CsCl-type TlI (Pm-3m) / r²SCAN+rVV10 / average volume per atom: 36.7 Å^3/atom [measured: volume = 36.99 Å³/atom (diffraction)]
WCeO₄Cl (Pc) / PBE / net spin moment: 0.14 μ_B/atom
Zr3Al (Pm-3m) / HSE06 / net spin moment: 0.00 μ_B/atom
MnFe₂Si (Fm-3m) / PBE+D3 / Fe spin moment: 0.56 Bohr magnetons / Mn spin moment: 2.40 Bohr magnetons [measured: ordered moment = 2.3 μB (L2_1 full Heusler, for Mn, neutron diffraction)]
scheelite strontium tungstate (I4₁/a) / optB86b-vdW / E_form: -2.84 eV/atom [measured: formation enthalpy = -1621.3 kJ/mol (298 K)]
Mn₃Sm₂Sb₄S₁₂ (C2/m), based on the r2SCAN crystal structure / HSE06 (remark: 4f levels left out) / computed band gap: 1.70 eV [measured: optical gap = 1.5 eV]
IrNb (P4/mmm) / MS2 / shear modulus (isotropic average): 116 GPa / E (polycrystalline average): 307 GPa / isotropic transverse contraction ratio: 0.320 / elastic stiffness constant C11: 475 GPa / elastic stiffness constant C12: 149 GPa / elastic stiffness constant C13: 209 GPa [measured: Young's modulus = 268 GPa (L1_0)]
alpha-Al2O3 (R-3c) / optB86b-vdW / compression modulus: 240 GPa [measured: bulk modulus = 254 GPa (corundum, polycrystal, 298 K)]
Sn₃NaK₃Se₈ (P4/nbm) / rev-vdW-DF2 / average volume per atom: 30.3 Å^3/atom
rutile FeF2 (P42/mnm) / B3LYP / compression modulus: 100 GPa [measured: bulk modulus = 101 GPa (rutile, ultrasonic)]
NaV2O4 (C2/c) / HSE06+D3 / computed minimum direct band gap: 1.49 eV
rutile titanium dioxide (P4₂/mnm) / LDA / computed band gap: 1.86 eV [measured: band gap = 3.0 eV (rutile)]
MnWO4 (P2/c) / LAK / E_form: -2.42 eV/atom [measured: formation enthalpy = -1305.4 kJ/mol (298 K)]
tantalum pentachloride (C2/m) / PBE / E_form: -1.40 eV/atom [measured: formation enthalpy = -205.2 kcal/mol (298 K)]
beryl (Be₃Al₂Si₆O₁₈) / revTPSS / average volume per atom: 11.9 Å^3/atom [measured: volume = 11.64 Å³/atom (diffraction)]
lead metasilicate (P2/c) / BLYP / E_form: -2.25 eV/atom [measured: formation enthalpy = -273.83 kcal/mol (alamosite)]